Calculated properties

1. CSi2N4 in P21/m, (010) surface, 6.9 Å film: DFT (PBEsol) average nearest-neighbour interatomic distance 1.528 Å, geometric slab thickness excluding atomic radii 5.906 Å, shortest nearest-neighbor distance 1.278 Å
2. filled skutterudite LaFe4Sb12: DFT (PBE) a-axis length 9.190 Å; vs experiment: a = 9.139 Å
3. PtCu3 in C2/m, (010) surface, 4.1 Å film: DFT (PBEsol) average nearest-neighbour interatomic distance 2.498 Å, geometric slab thickness excluding atomic radii 2.644 Å, shortest nearest-neighbor distance 2.476 Å
4. Sn3S4Se2, P(S) (site 2 of 4) in a sheet, 1 in 12: DFT (PBEsol) (remark: doubtful) total magnetization of the cell 0.500 μB, highest spin magnetic moment among all atomic sites 0.081 μB
5. α-tellurium dioxide, (001) surface, 5.6 Å film: HSE06 hybrid DFT computed E_g (direct) 2.369 eV; vs experiment: bulk TeO2 (alpha-TeO2 (paratellurite), P41212): smallest direct gap 3.79 eV (powder, diffuse reflectance spectroscopy)
6. Ta3Ge4Si2 in C2, (001) surface, 20.0 Å film: DFT (PBEsol) DOS near E_F (about ±0.2 eV) 0.547 states/eV per atom
7. SnZnSSe in R3m, sheet, 2 layers: rev-vdW-DF2 computed band-gap energy 1.3 eV
8. MgZnO2 in P3m1, (11-20) surface, 8.2 Å film: HSE06@PBE E_vac − E_VBM 7.2 eV
9. LaCu2In in Fm-3m, (110) surface, 7.2 Å film: PBE+D4 work function 3.1 eV
10. PtPdSi2 in Pmn2_1, (100) surface, 3.5 Å film: DFT (PBE) (remark: doubtful) DOS near E_F (about ±0.4 eV) 0.552 states/eV per atom
11. ScVC2 in R-3m, Ti substituting for Sc, 25% Ti: DFT (PBE) DOS near E_F (about ±0.4 eV) 0.301 states/eV per atom
12. NaLiGeTeO6 in R3: rSCAN (remark: doubtful: it includes the strain energy of another functional's geometry) formation enthalpy -1.7 eV/atom
13. InAlO3 in P6_3/mmc, Si(Al), 1 in 6: DFT (PBE) a-axis length 3.302 Å, c-axis length 11.99 Å, ⟨d⟩ from the doped site to its 5 NNs 1.782 Å, ΔV_atom/V_atom 0.770 %
14. AlBN2 in P3m1, neutral V(B), under -1.6% of biaxial strain in the (0001) plane, 36-atom cell, from the pure elements: MACE-MPA-0 (machine-learned potential) defect formation enthalpy ΔH_f 3.9 eV
15. cubic perovskite potassium magnesium fluoride, neutral Li(i), 40-atom cell, from the pure elements: r2SCAN meta-GGA defect formation enthalpy ΔH_f 3.8 eV
16. VNbO4 in I4_1md, (110) surface, 7.0 Å film: r2SCAN meta-GGA E_vac − E_CBM 4.9 eV
17. CdMgTe2 in P3m1, (11-20) surface, 7.0 Å film: DFT (PBEsol) E_vac − E_CBM 3.6 eV
18. Pb8Se5S3, atomically thin sheet: DFT-LDA (remark: doubtful: the cell and its end members may not have kept one structure) enthalpy of mixing from the two-dimensional end members PbSe and PbS of the same structure type 0.114 meV/atom
19. ZrSiC2 in P63mc, (11-20) surface, 5.0 Å film: DFT (PBE) E_vac − E_VBM 3.7 eV
20. YSc3InN5 in I4mm, (110) surface, 9.2 Å film: HSE06+D3(BJ) computed band-gap energy 1.8 eV
21. ilmenite NaBiO3 in R-3, (11-20) surface, 5.6 Å film: DFT (PBEsol) E_vac − E_CBM 5.6 eV
22. RhAsI in P3m1, sheet, 2 layers: PBE+D3(BJ) average nearest-neighbour interatomic distance 2.550 Å, geometric thickness (center to center of the outermost atoms) 8.192 Å, average spacing between neighboring layers 5.374 Å
23. AlGaN2 in P3m1, (11-20) surface, 7.9 Å film: DFT (PBE) (remark: doubtful: it includes the strain energy of another functional's geometry) surface formation energy 2.0 J m-2
24. ScAg2 in I4/mmm, (110) surface, 7.6 Å film: DFT (PBE) DOS near E_F (about ±0.2 eV) 0.821 states/eV per atom